When MoCoNi in P3m1 is calculated with DFT-PBEsol, the (ρλ)_avg over directions is 6.826 10⁻¹⁶ Ω m², the ρλ figure of merit for basal-plane transport is 5.391 10⁻¹⁶ Ω m² and the bulk resistivity × MFP, c direction is 14.60 10⁻¹⁶ Ω m². When Ti₂Zn in I4/mmm (cell parameters taken from Hf₂Zn) is calculated with DFT-PBE, the (ρλ)_avg over directions is 12.57 10⁻¹⁶ Ω m², the ρλ figure of merit for basal-plane transport is 11.15 10⁻¹⁶ Ω m², the bulk resistivity × MFP, c direction is 16.89 10⁻¹⁶ Ω m², the Poisson's ratio (Voigt–Reuss–Hill average) is 0.172, the polycrystalline P-wave velocity is 4.433 km s⁻¹ and the aggregate shear-wave velocity VS is 2.790 km s⁻¹. When CaCo₂P₂ in I4/mmm (cell parameters taken from LaCo₂P₂) is calculated with DFT-PBE, the (ρλ)_avg over directions is 12.57 10⁻¹⁶ Ω m², the ρλ figure of merit for basal-plane transport is 10.65 10⁻¹⁶ Ω m² and the bulk resistivity × MFP, c direction is 19.70 10⁻¹⁶ Ω m². When NiCu₂Ru in P4/mmm is calculated with DFT-PBE, the (ρλ)_avg over directions is 7.233 10⁻¹⁶ Ω m², the ρλ figure of merit for basal-plane transport is 6.717 10⁻¹⁶ Ω m² and the bulk resistivity × MFP, c direction is 8.545 10⁻¹⁶ Ω m². We ran DFT-PBE on Ti₂CN in P4/mmm (cell parameters taken from Zr₂CN) and found that its (ρλ)_avg over directions is 10.91 10⁻¹⁶ Ω m², its ρλ figure of merit for basal-plane transport is 11.12 10⁻¹⁶ Ω m², its bulk resistivity × MFP, c direction is 10.53 10⁻¹⁶ Ω m², its Poisson's ratio (Voigt–Reuss–Hill average) is 0.109, its polycrystalline P-wave velocity is 6.761 km s⁻¹ and its aggregate shear-wave velocity VS is 4.479 km s⁻¹. In experiments on unstrained Ti2CN (alloy, Fm-3m), the Poisson's ratio is 0.17 (sound velocity). When NbMoN in P3m1 is calculated with DFT-PBEsol, the (ρλ)_avg over directions is 7.408 10⁻¹⁶ Ω m², the ρλ figure of merit for basal-plane transport is 7.946 10⁻¹⁶ Ω m², the bulk resistivity × MFP, c direction is 6.524 10⁻¹⁶ Ω m², the Poisson's ratio (Voigt–Reuss–Hill average) is 0.321, the polycrystalline P-wave velocity is 6.739 km s⁻¹ and the aggregate shear-wave velocity VS is 3.457 km s⁻¹. We ran DFT-PBE on CoNiSi in P3m1 (on the lattice of PtNiSi) and found that its (ρλ)_avg over directions is 13.21 10⁻¹⁶ Ω m², its ρλ figure of merit for basal-plane transport is 12.68 10⁻¹⁶ Ω m² and its bulk resistivity × MFP, c direction is 14.39 10⁻¹⁶ Ω m². When IrCo₂Ni in R3̄m is calculated with DFT-PBE (remark: not the ground state), the (ρλ)_avg over directions is 5.722 10⁻¹⁶ Ω m², the ρλ figure of merit for basal-plane transport is 5.185 10⁻¹⁶ Ω m² and the bulk resistivity × MFP, c direction is 7.217 10⁻¹⁶ Ω m². When gamma TiAl is calculated with DFT-PBEsol, the (ρλ)_avg over directions is 8.639 10⁻¹⁶ Ω m², the ρλ figure of merit for basal-plane transport is 8.032 10⁻¹⁶ Ω m², the bulk resistivity × MFP, c direction is 10.18 10⁻¹⁶ Ω m², the Poisson's ratio (Voigt–Reuss–Hill average) is 0.248, the polycrystalline P-wave velocity is 7.440 km s⁻¹ and the aggregate shear-wave velocity VS is 4.306 km s⁻¹. In the lab, TiAl (γ, P4/mmm) shows a Poisson's ratio of 0.238. We ran DFT-PBE on Nb₂CO in P3m1 and found that its (ρλ)_avg over directions is 33.48 10⁻¹⁶ Ω m², its ρλ figure of merit for basal-plane transport is 29.33 10⁻¹⁶ Ω m², its bulk resistivity × MFP, c direction is 46.72 10⁻¹⁶ Ω m², its Poisson's ratio (Voigt–Reuss–Hill average) is 0.394, its polycrystalline P-wave velocity is 6.225 km s⁻¹ and its aggregate shear-wave velocity VS is 2.606 km s⁻¹. When TiHfCN in P4/mmm is calculated with DFT-PBE, the (ρλ)_avg over directions is 10.26 10⁻¹⁶ Ω m², the ρλ figure of merit for basal-plane transport is 10.47 10⁻¹⁶ Ω m², the bulk resistivity × MFP, c direction is 9.855 10⁻¹⁶ Ω m², the Poisson's ratio (Voigt–Reuss–Hill average) is 0.206, the polycrystalline P-wave velocity is 7.336 km s⁻¹ and the aggregate shear-wave velocity VS is 4.466 km s⁻¹. Measurements on TiHfCN (alloy, Fm-3m) find a Poisson's ratio of 0.21 (sound velocity). We ran DFT-PBE on WC-type MoC and found that its (ρλ)_avg over directions is 16.75 10⁻¹⁶ Ω m², its ρλ figure of merit for basal-plane transport is 15.62 10⁻¹⁶ Ω m², its bulk resistivity × MFP, c direction is 19.57 10⁻¹⁶ Ω m², its Poisson's ratio (Voigt–Reuss–Hill average) is 0.215, its polycrystalline P-wave velocity is 8.857 km s⁻¹ and its aggregate shear-wave velocity VS is 5.337 km s⁻¹. In experiments on MoC (hexagonal), the Poisson's ratio is 0.204. When CrAu4 in I4/m (on the lattice of TiAu4) is calculated with DFT-PBE, the (ρλ)_avg over directions is 11.03 10⁻¹⁶ Ω m², the ρλ figure of merit for basal-plane transport is 10.88 10⁻¹⁶ Ω m² and the bulk resistivity × MFP, c direction is 11.34 10⁻¹⁶ Ω m².